Computed values

| formula | space group | system | theory | remark | result | experiment |
|---|---|---|---|---|---|---|
| V5Si3 | I4/mcm | - | r2SCAN meta-GGA | - | bulk modulus K 203 GPa | - |
| V4Mn3Ga | Im-3m, No. 229 | - | r2SCAN meta-GGA | - | largest local moment 3.01 Bohr magnetons; magnetisation μ_0M 0.04 T; spin polarization ratio at the Fermi energy (absolute value) 23 % | - |
| CsCl-type ruthenium monosilicide | Pm-3m, No. 221 | (100)-oriented surface | r2SCAN meta-GGA | - | surface energy σ 1.89 J m-2 | - |
| InHfSbS5 | C2/m | - | r2SCAN+rVV10 | - | heat of formation -0.99 eV per atom | - |
| Fe2Rh3Be4Si | P4/mmm, No. 123 | - | r2SCAN meta-GGA | - | heat of formation -0.43 eV per atom | - |
| CrNi2Ir | Imma | - | r2SCAN meta-GGA | - | average volume per atom 12.2 Å³ per atom | - |
| Ca2Mn2N3H | Cmcm, No. 63 | - | r2SCAN meta-GGA | - | largest local moment 3.45 Bohr magnetons; magnetisation μ_0M 0.00 T; energy gain of the FM state over the most stable alternative spin configuration -555 meV per magnetic atom | - |
| Ca4Lu2Mn3Al9 | C2, No. 5 | (001)-oriented surface | r2SCAN meta-GGA | - | surface energy σ 1.00 J m-2 | - |
| NaLiTe | P4/nmm, No. 129 | - | r2SCAN meta-GGA | - | average volume per atom 25.0 Å³ per atom | NaLiTe (Pnma): volume = 25.07 Å³/atom (diffraction) |
| CuMoS2 | Pc | - | r2SCAN+rVV10 | - | average volume per atom 16.5 Å³ per atom | - |
| NbMnB2 | Pnma, No. 62 | - | PBEsol+DMFT at 600 K with a fixed double counting | - | DMFT magnetic-ion character of the band-edge states (lesser of the two edge values, 0 if there is no gap or a broad band defines it) 0.00 % | - |
| B2 TiBe | - | (210)-oriented surface | r2SCAN meta-GGA | - | E_vac − E_F 3.92 eV | - |
| LiHgAs | Pnma, No. 62 | - | r2SCAN+rVV10 | - | heat of formation -0.28 eV per atom | - |
| V3Mn3C | Fd-3m, No. 227 | - | r2SCAN meta-GGA | - | bulk modulus K 146 GPa | - |
| HfTi2Se4 | Pnnm | - | r2SCAN+rVV10 | - | heat of formation -1.32 eV per atom | - |
| YFeGe | P4/nmm, No. 129 | - | r2SCAN meta-GGA | the magnetic order is undecided | net spin moment 0.92 Bohr magnetons per atom | - |
| Fe9Sn | I4/m, No. 87 | - | r2SCAN meta-GGA | - | average volume per atom 12.6 Å³ per atom | - |
| LaBiRuO5 | C2/m, No. 12 | - | r2SCAN+rVV10 | - | calculated bandgap 0.64 eV | - |
| ZnMnN2 | P1, No. 1 | - | r2SCAN meta-GGA | - | heat of formation -0.22 eV per atom | - |
| CuZr2MoN4 | P1 | - | r2SCAN meta-GGA | - | net spin moment 0.00 Bohr magnetons per atom | - |
| Sc2InN2 | P4/nmm, No. 129 | - | r2SCAN meta-GGA | - | calculated bandgap 0.00 eV | - |
| CoMn3O4 | Amm2, No. 38 | - | r2SCAN+U | - | largest local moment 3.98 Bohr magnetons; magnetisation μ_0M 0.00 T; energy gain of the FM state over the most stable alternative spin configuration -114 meV per magnetic atom | - |
| RbK3Na2Al2H12 | P4/nmm | - | HSE06 hybrid DFT | - | calculated bandgap 3.43 eV | - |
| TiTcO4 | P21212, No. 18 | - | r2SCAN+U | - | bulk modulus K 239 GPa | - |